Calculated properties

Formula	Space group	System	experimental value	Method	Remark	Volume [Å³ per atom]
monoclinic Ge5Si11	No. 6	+2% isotropic strain within the (010) plane	-	PET-OMAD-S (machine-learned potential)	-	21.4
rock-salt PbTe	Fm-3m	+2.4% uniaxial strain along [001]	unstrained PbTe (Fm-3m): volume = 33.36 Å³/atom (120 K, diffraction)	CHGNet 0.3.0 (machine-learned potential)	-	35.6
Li2MnV3O8	R3m	at 2 GPa, started as R3m	-	MACE-MPA-0 (machine-learned potential)	-	10.9
orthorhombic SnSi11	No. 21	-	-	GFN1-xTB (tight binding)	-	17.2
Sc2AlN3	Immm	+1.5% biaxial strain in the (001) plane	-	DFT (LDA)	-	10.3
tetragonal Zn3S2Te	No. 119	-1.5% isotropic strain within the (001) plane	-	SevenNet-0 (machine-learned potential)	-	22.9
monoclinic HfZr2TiSi4	No. 6	uniaxial [001] strain of +2%	-	DFT-PBE	-	17.1
Al2NP	P-6m2	-	-	PBE+D3(BJ)	-	19.2
tetragonal HgZn2Sn3P6	No. 115	-	-	PET-OMat-S (machine-learned potential)	-	24.2
tetragonal TaGeSi	No. 107	uniaxial [110] strain of -2%	-	DFT-r2SCAN	-	15.1
cubic K3Sb	Fm-3m	at 4 GPa	K3Sb (Fm-3m) at ambient pressure: volume = 38.29 Å³/atom (diffraction)	PET-OMAD-S (machine-learned potential)	-	30.3
Cr3Ta3C4	P-3m1	at 5 GPa	-	LAK	doubtful	11.9
hexagonal SiGe	No. 194	-	-	optB88-vdW	-	18.7
hexagonal CdZn2O3	No. 186	uniaxial [0001] strain of +2.4%	-	DFT-r2SCAN	-	13.2
orthorhombic LaNiZn2	No. 65	uniaxial [010] strain of +1.2%	-	MACE-MPA-0 (machine-learned potential)	-	20.0
Mg2BVO6	R3	-3% uniaxial strain along [11-20]	-	DFT-PBEsol	-	9.4